Calculated properties

crystal, symmetry, method, result, measured
Pt6S5Br2, Amm2, HSE06+D3, calculated least direct gap 2.00 eV; density 9.58 g/cm³; energy above competing phases 8 meV/atom, -
RbCa2InI6, "P21/m, no. 11", HSE06, calculated least direct gap 3.99 eV, -
antimony(III) oxide, "Fd-3m, no. 227", HSE06, calculated least direct gap 4.40 eV, "Sb2O3 (Pccn): band gap = 3.32 eV (powder, UV-Vis diffuse reflectance)"
Sc2SnF8, "Immm, no. 71", HSE06, calculated least direct gap 5.50 eV, -
Ca2ZnP2, Cmc21, HSE06, calculated least direct gap 2.01 eV, -
Rb2CdO2, "Ibam, no. 72", HSE06, calculated least direct gap 2.67 eV, -
POF3, R3m, PBE, calculated least direct gap 6.08 eV, -
CsRbIn2F6, "I-4, no. 82", HSE06, calculated least direct gap 4.43 eV, -
LiMg2AlF8, "Cmm2, no. 35", r2SCAN, calculated least direct gap 7.60 eV, -
Li3Al2(PO4)3, "C2, no. 5", HSE06, calculated least direct gap 6.78 eV, -
Tl2CaS2, "P-3m1, no. 164", r2SCAN, calculated least direct gap 2.15 eV, -
BaZnAsF, "P4/nmm, no. 129", HSE06, calculated least direct gap 1.01 eV, -
C2N2S, Fmm2, r2SCAN+D4, calculated least direct gap 4.22 eV, -
copper(I) bromide, "Pa-3, no. 205", HSE06, calculated least direct gap 1.76 eV, "CuBr (γ, F-43m): band gap = 2.91 eV (298 K, direct)"
YWN3, Ama2, HSE06, calculated least direct gap 2.71 eV, -
vanadium(V) oxyfluoride, "P42nm, no. 102", HSE06+D3, calculated least direct gap 5.62 eV; density 3.05 g/cm³, "VOF3 (phase not stated): density = 2.459 g/cm³ (293 K, pycnometry)"
sodium niobate, "Fddd, no. 70", HSE06, calculated least direct gap 5.21 eV, "NaNbO3 (Pbcm): smallest direct gap = 4.45 eV (295 K, spectroscopic ellipsometry)"
BiCuTeBr2, "Pnma, no. 62", HSEsol, calculated least direct gap 1.75 eV; calculated band gap with spin-orbit coupling 1.25 eV; density 6.83 g/cm³; energy above competing phases 28 meV/atom, -
Ba3Fe2O7, "Cmcm, no. 63", HSE06, calculated least direct gap 0.97 eV; density 6.38 g/cm³, -
Cu2Hg3S4, P-1, HSE06, calculated least direct gap 0.57 eV, -
rock salt zinc oxide, "Fm-3m, no. 225", r2SCANh, calculated least direct gap 3.92 eV; density 7.01 g/cm³; energy above competing phases 100 meV/atom, "density = 6.91 g/cm³ (rock salt); ZnO (wurtzite, P63mc): band gap = 3.2 eV"
Sr2TaMoO6, "C2/m, no. 12", HSE06, calculated least direct gap 2.10 eV, -
HgSi2H6, P21/c, HSE06, calculated least direct gap 3.59 eV, -
CaAgN, "Fddd, no. 70", r2SCAN+rVV10, calculated least direct gap 0.87 eV, -